First-principles data

When K8Li8Pb7TiF48 (space group #149) is calculated with PBE0, the volume is 16.6 A^3/atom.

When La3SiO2N3 (space group Fmm2) is calculated with hybrid DFT (HSE06), the calculated minimum direct band gap is 2.51 eV and the calculated electronic band gap E_g with SOC included is 2.45 eV.

When ZrFe6Ga6 (space group #71) is calculated with DFT (r2SCAN), the formation energy is -0.27 eV atom⁻¹.

We ran r²SCANh on CdZn15Ta8N24 (space group #1) and found that its calculated bandgap energy is 3.44 eV.

We ran DFT (r2SCAN) on HfFe3 (space group #194) and found that its net magnetization is 1.52 Bohr magnetons per atom.

We ran DFT (r2SCAN) on Hf2CoAl3 (space group #166) and found that its net magnetization is 0.00 Bohr magnetons per atom.

When CdSiAsP (space group #24) is calculated with DD-r²SCANH with spin-orbit coupling, the calculated bandgap energy is 1.92 eV.

When Mg2TeS (space group I-42d) is calculated with r²SCAN+rVV10, the compression modulus is 49 GPa.

When a (100) slab of β-sodium metagallate is calculated with DFT (r2SCAN) (remark: with the H2O split), the adsorption energy E_ads of H2O on a surface metal or metalloid cation is -2.33 eV and the E_ads(CO) − E_ads(H2O) on a metal or metalloid ion is 2.01 eV.

When cubic antiperovskite Ca3AsN is calculated with r²SCAN+rVV10, the crystallographic density D_x is 3.30 g cm⁻³ and the energy of cohesion is 4.22 eV atom⁻¹.

When Gd(SeO3)Cl (space group Pnma) is calculated with PBEsol, at the ground state's structure, the estimated energy separation from the Ce³⁺ 5d state to the conduction band minimum is 0.32 eV.

When Hf3CoAl2C (space group #227) is calculated with DFT (r2SCAN), the net magnetization is 0.00 Bohr magnetons per atom.

When KAgZrS3 (space group #63) is calculated with DD-r²SCANH with spin-orbit coupling, the difference between the lowest direct and fundamental band gaps (E_dir − E_g) in DD-r2SCANH is 0.00 eV.

When nickel orthotitanate (space group #227) is calculated with DFT (r2SCAN), the volume is 10.3 A^3/atom.

When CsTbZnSe3 (space group #63) is calculated with G₀W₀@r²SCAN (remark: 4f levels left out), the quasi-particle gap from single-shot GW is 3.79 eV.

When a (11-23) slab of Mo3Te4 (space group #148) is calculated with RPBE, the surface energy is 0.19 J/m^2.

As measured, SiO2 (P3121) has a volume of 12.56 Å³/atom (diffraction). When SiO2 (space group I-42d) is calculated with DFT (r2SCAN), the volume is 14.9 A^3/atom.

We ran DFT (r2SCAN) on a (110) slab of Heusler LiAg2Sn and found that its E_ads(H) from r2SCAN is -0.06 eV, its E_ads(Cl) from r2SCAN is -1.61 eV and its r2SCAN-calculated ΔΔE_ads(H − Cl) is 1.55 eV.

When ScAu (space group #221) is calculated with DFT (r2SCAN), the crystallographic density D_x is 10.37 g cm⁻³, the energy of cohesion is 4.58 eV atom⁻¹ and the DOS at E_F is 0.587 per eV per atom.

When a (012) slab of NiPt3Si4 (space group #11) is calculated with RPBE, the hydrogen adsorption energy calculated with the RPBE functional is -0.64 eV.

We ran hybrid DFT (HSE06) on HoP5 (space group P21/m) (remark: 4f levels left out) and found that its calculated minimum direct band gap is 1.35 eV and its calculated electronic band gap E_g with SOC included is 0.67 eV.

We ran r²SCAN+rVV10 on Y3CrC3 (space group #63) and found that its compression modulus is 127 GPa.

We ran DFT (r2SCAN) on Mn2Ni (space group Pnma) and found that its crystallographic density D_x is 7.21 g cm⁻³, its formation energy ΔE_cp relative to the most competing phases is 42 meV/atom, its energy of cohesion is 3.86 eV atom⁻¹ and its DOS at E_F is 0.38 per eV per atom.

We ran DFT (r2SCAN) on V2As4O15 (space group P21) and found that its separation between the STH level and the top of the valence band is 1.88 eV and its self-trapping energy of the hole polaron is 0.692 eV.

We ran DFT (r2SCAN) on pyroxene-type BiGaO3 and found that its optical permittivity ε_opt is 4.78, its minimum optical phonon frequency at q = 0 is 23 cm-1 and its highest optical phonon frequency for q → 0 including the nonanalytic term is 729 cm-1.

When Bi2OF4 (space group #15) is calculated with DFT (r2SCAN), the formation energy is -2.34 eV atom⁻¹.

We ran DFT (r2SCAN) on Ho5ZnIn4 (space group #123) (remark: 4f moments left out; the magnetic order is undecided) and found that its maximum local moment m_max is 0.13 Bohr magnetons, its magnetisation μ_0M is 0.01 T, its absolute value of the spin polarization at E_F is 5 % and its energy of the lowest non-ferromagnetic order relative to the ferromagnetic state is 2 meV per magnetic atom.

We ran DFT (r2SCAN) on Y15MoPt16P16 (space group #42) (nonmagnetic calculation) and found that its calculated bandgap energy is 0.00 eV.

We ran DFT (r2SCAN) on Zr3CuN (space group #63) and found that its energy cost of the most favourable interchange of two atoms of different species is 3.57 eV.

We ran DFT (r2SCAN) on a (101) slab of SnIrSe (space group #61) and found that its surface energy is 1.16 J/m^2.

We ran DFT (r2SCAN) on a neutral Sr vacancy in SrPdGa3 (space group Cmcm) (Sr-rich) and found that its formation energy E_f is 3.55 eV.

When ZnTaO3 (space group P-1) is calculated with DFT (r2SCAN) (remark: no self-trapped carrier was found), the stabilization energy due to electron self-trapping is 0.00 eV.